Simulation summary

When PdHg4 (Im-3m) is calculated with r²SCAN, the volume is 24.8 Å³ per atom.
We ran r2SCAN+rVV10 on half-Heusler ScPdSb (F-43m) and found that its volume is 21.0 Å³ per atom.
When tetragonal Nb4N3 is calculated with r²SCAN, the volume is 11.9 Å³ per atom.
We ran r²SCAN on CsSbO2 (C2/c) and found that its volume is 24.1 Å³ per atom.
When Sc2HfSe4 (I4/mmm) is calculated with GGA-PBEsol, the volume is 21.4 Å³ per atom.
Measurements on Li3SbO4 (P2/c) find a volume of 9.49 Å³/atom (293 K, diffraction). We ran r²SCAN on Li3SbO4 (I4/mmm) and found that its volume is 9.1 Å³ per atom.
Experiment gives NaAlSiO4 (P32) a volume of 13.44 Å³/atom (300 K, diffraction). When NaAlSiO4 (Pc) (no spin) is calculated with r2SCAN+rVV10, the volume is 14.8 Å³ per atom.
When PtGaAl (F-43m) is calculated with GGA-PBE, the volume is 17.7 Å³ per atom.
As measured, IrSn (P63/mmc) has a volume of 19.05 Å³/atom (diffraction). When NiAs-type IrSn (P6_3/mmc) is calculated with r²SCAN, the volume is 19.4 Å³ per atom.
When ZnAl3HfN5 (P3m1) is calculated with r²SCAN, the volume is 11.1 Å³ per atom.
We ran GGA-PBE on Na3Ir4Sb4 (I-43m) and found that its volume is 23.5 Å³ per atom.
When AcCoO3 (Pm-3m) is calculated with r²SCAN, the volume is 11.8 Å³ per atom.
We ran r²SCAN on NaOH·H2O (Pna2_1) and found that its volume is 8.8 Å³ per atom.
When K2TiH6 (R32) is calculated with r²SCAN, the volume is 18.9 Å³ per atom.
When K2TiOF4 (P4mm) is calculated with r2SCAN+rVV10, the volume is 16.3 Å³ per atom.
When La2NiGe2 (C2/m) is calculated with r²SCAN, the volume is 22.9 Å³ per atom.
When Ba2Pd4Sb2Se (P-3m1) is calculated with r²SCAN, the volume is 25.2 Å³ per atom.
We ran r²SCAN on Sc2AlO (P6_3/mmc) and found that its volume is 15.6 Å³ per atom.
Experimentally, Ba3P6O6N8 (P-3) has a volume of 13.03 Å³/atom (297 K, diffraction). When Ba3P6O6N8 (P-3) is calculated with HSE06, the volume is 13.2 Å³ per atom.
In experiments on Ba2CdAs2 (Cmc21), the volume is 32.18 Å³/atom (150 K, diffraction). When Ba2CdAs2 (Ibam) is calculated with r2SCAN+rVV10, the volume is 32.3 Å³ per atom.
We ran r²SCAN on KNaMg2H3F3 (R32) and found that its volume is 12.1 Å³ per atom.
Experimentally, Rb2TeO3 (C2/m) has a volume of 22.73 Å³/atom (diffraction). We ran r2SCAN+rVV10 on Rb2TeO3 (rubidium tellurite) (C2/m) and found that its volume is 22.6 Å³ per atom.
When ScTcBe2 (Fm-3m) is calculated with r²SCAN, the volume is 12.8 Å³ per atom.
When Sr2As (R-3m) is calculated with r2SCAN+rVV10, the volume is 44.3 Å³ per atom.